Task: estimate the HSE result for a (100)-oriented surface of GeSc2Te4 in I-4m2 (d_slab = 8.7 Å).
Answer: calculated bandgap energy 1.1 eV

Task: estimate the GGA-PBE result for the (100) surface of TiPtSiGe in Pmn21 (7.3 Å film).
Answer: calculated bandgap energy 0.0 eV

Task: estimate the PBE+D3(BJ) result for Zn2TeSe in P-4m2.
Answer: calculated bandgap energy 1.0 eV
In experiments on ZnSe0.5Te0.5 (alloy, F-43m), the band gap is 2.3 eV.

Q: What does HSE06@PBE give for the (001) surface of KF in Fm-3m (13.6 Å film)?
A: The calculated bandgap energy is 7.1 eV.
As measured, bulk KF (rock-salt, Fm-3m) has a band gap of 11.0 eV (approximate).

Q: What does rev-vdW-DF2 give for GeSc2SeTe3 in Imm2?
A: The calculated bandgap energy is 0.3 eV.

Task: estimate the revPBE result for NiPtMnCo2Fe5 in Pm.
Answer: calculated bandgap energy 0.0 eV

Task: estimate the r²SCAN result for a (001)-oriented surface of CaGe in Cmcm (d_slab = 7.9 Å).
Answer: calculated bandgap energy 0.0 eV

Q: What does HSE06@PBE give for an ultrathin sheet of W2S3Se in Pm (1-layer)?
A: The calculated bandgap energy is 2.4 eV.

Q: What does HSE give for the (010) surface of Ga3PAsSb in Imm2 (4.1 Å film)?
A: The calculated bandgap energy is 1.6 eV.

Task: estimate the DFT-LDA result for ScLuSi2O7 in C2.
Answer: calculated bandgap energy 4.7 eV

Q: What does PBE0@PBE give for an ultrathin sheet of paraguanajuatite (bismuth triselenide) (1-layer)?
A: The calculated bandgap energy is 2.1 eV.
Experimentally, Bi2Se3 (tetradymite-type, 6 quintuple layers, R-3m) has an optical gap of 0.5 eV (few layers, film, 6 layers, optical absorption).

Task: estimate the PBE0@PBE result for tetragonal AuCsI3 perovskite in I4/mmm (remark: doubtful: the step to a band edge, which was taken from another method's bands, may not hold here).
Answer: calculated bandgap energy 1.1 eV
When AuCsI3 (I4/mmm) is measured, the band gap is 1.06 eV (powder, optical absorption edge).